Formula; Space group; System; Theory; Theoretical band gap [eV]; measured
Y2Co2In; Immm; -; HSE06; 0.00; -
LaYPd4Al2; P-6m2, hexagonal; -; HSE06; 0.00; -
CsNa2CuO2; I4/mmm, tetragonal; -; DSH; 5.20; -
NaLi2AcP2; P-3m1, trigonal; -3% equibiaxial strain in (0001); HISS+SOC; 1.52; -
ordered Sn0.25Si0.375Ge0.375; Cm, monoclinic; -; vdW-DF3-opt1; 0.00; -
HgGeSb2; R-3m, rhombohedral; -; HSE06; 0.00; -
TiMoSi2C4; P3m1, trigonal; at 12 GPa; HSE06; 0.00; -
ordered Ga0.25Al0.75N; Amm2, orthorhombic; -; HSE06; 4.43; Ga0.25Al0.75N (alloy, wurtzite, P63mc): band gap = 5.25 eV (film, 300 K, deep-UV photoluminescence)
Rb2Ca2SbBi; P4mm, tetragonal; -; HSE06; 1.76; -
ordered InAs0.75Sb0.25; P3m1, trigonal; -; HSE06; 0.00; -
Sr2ZnSe2F2; P-4m2; -; evGW@r²SCAN; 4.23; -
Cs2AgTlCl2F4; I4/mmm, tetragonal; -; r²SCANh; 2.06; -